MgCd2ZnS4 (P3m1), P3m1 order with 30% unlike pairs; GGA-PBE (remark: doubtful: it includes the strain energy of another functional's geometry); formation energy -0.84 eV/atom
alpha-cobalt iodide (P-3m1, trigonal); r2SCAN+rVV10 (remark: not the ground state); volume 30.8 Å³/atom
TiReS2Se2 (P-6m2, hexagonal); r²SCAN; density of states within about 0.2 eV of the Fermi level 0.545 states/eV per atom
ordered PbZr0.5Ti0.5O3 (P4/mmm, tetragonal), at p = 2.5 GPa; LDA (remark: doubtful); electron effective mass 0.27 m_e
Sr4AgCuO8 (C2/m, monoclinic), -4.5% biaxial (001) strain at constant perpendicular cell length; MACE-MPA-0 (machine-learned potential); energy relative to the unstrained cell 51.57 meV/atom; mean in-plane stress, positive in tension -14.65 GPa
cubic barium zirconate (Pm-3m, cubic); GGA-PBEsol; elastic Debye temperature 533.8 K [experimental value: Debye temperature 544 K (from elastic constants, ultrasonic pulse echo)]
Zr5C3Si2 (R-3m), at 12 GPa; PET-OMat-S (machine-learned potential); volume 14.6 Å³/atom
BaCl2 (P-62m); PET-OMAD-S (machine-learned potential); shear modulus (Hill average) 14.86 GPa; Young's modulus (Hill average) 39.27 GPa; elastic constant C11 57.05 GPa; elastic constant C12 31.22 GPa; elastic constant C13 25.29 GPa; elastic constant C33 53.00 GPa
Cu2PbO2 (C2/c, monoclinic), (001)-plane biaxial strain: -1.5%; GGA-PBE; lattice constant a 8.144 Å; lattice constant b 8.318 Å; lattice constant c 6.160 Å; density 7.870 g/cm³; mean distance to the nearest neighbour 1.958 Å; shortest distance from Cu to its first shell of neighbours 1.873 Å [experimental value: Cu2PbO2 (C2/c): a = 8.223, b = 8.289, c = 6.015 Å (diffraction, on the paper's own axes)]
CdZn5O6 (P3m1, trigonal), (0001)-plane biaxial strain: -1%; HSE06@PBE; computed smallest direct gap 1.700 eV
ordered In0.5Ga0.5AlO3 (R3, rhombohedral), +1% axial strain in the [0001] direction; r²SCAN; computed band gap 3.97 eV
chalcopyrite ZnGeP2 (I-42d), +1.5% uniaxial strain along [001], other dimensions held; GGA-PBEsol; hole mass (harmonic mean over directions) 0.184 m_e; energy relative to the unstrained cell 1.687 meV/atom; uniaxial stress, positive in tension 1.915 GPa [experimental value: unstrained ZnGeP2 (I-42d): hole mass 0.5 m_e (260 to 430 K, transport)]
GeSb2Te4 (GST124), sheet, biaxial in-plane strain ε = -1%; GGA-PBE; energy relative to the unstrained cell 1.847 meV/atom; mean in-plane stress, positive in tension -1.158 N/m
PtPd2 (I4/mmm, tetragonal); GGA-PBE (remark: without LO-TO splitting); highest zone-center phonon 189 cm-1
Tl4TiCrO6 (C2/c, monoclinic); PBE+U; formation energy -1.70 eV/atom
CdCl2 (cadmium chloride) (R-3m, rhombohedral), (0001)-plane biaxial strain: +0.75%; LDA (remark: without LO-TO splitting); highest zone-center phonon 232 cm-1
TaRuIrCo (Pmmm, orthorhombic), (100)-plane biaxial strain: -1.5%; r²SCAN; computed band gap 0.00 eV
WMoN (Imma, orthorhombic), [100], [001] shear strain component = +4.5%; LDA; density of states within about 0.2 eV of the Fermi level 0.509 states/eV per atom
IrCu2NiAl4 (Pmm2); GGA-PBEsol; density of states within about 0.2 eV of the Fermi level 0.311 states/eV per atom
Y2Si3O9 (P63/mcm, hexagonal), constrained to the La2Si3O9 lattice; HSE06@PBE; computed smallest direct gap 6.311 eV
CeYNi6B4 (P6/mmm); GGA-PBEsol; volume 11.0 Å³/atom
ordered AlAs0.5P0.5 (P-4m2, tetragonal); PBE+D3(BJ); mean electronic relative permittivity 8.831
Cu2InGaO4 (P-3m1); LDA; formation energy -1.42 eV/atom
Cd3Hg3S5Te (P3m1, trigonal); PET-OMat-S (machine-learned potential); elastic constant C44 13.75 GPa; Poisson's ratio (Hill average) 0.352; longitudinal speed of sound in a polycrystal 3.335 km/s; transverse speed of sound in a polycrystal 1.594 km/s; elastic Debye temperature 175.6 K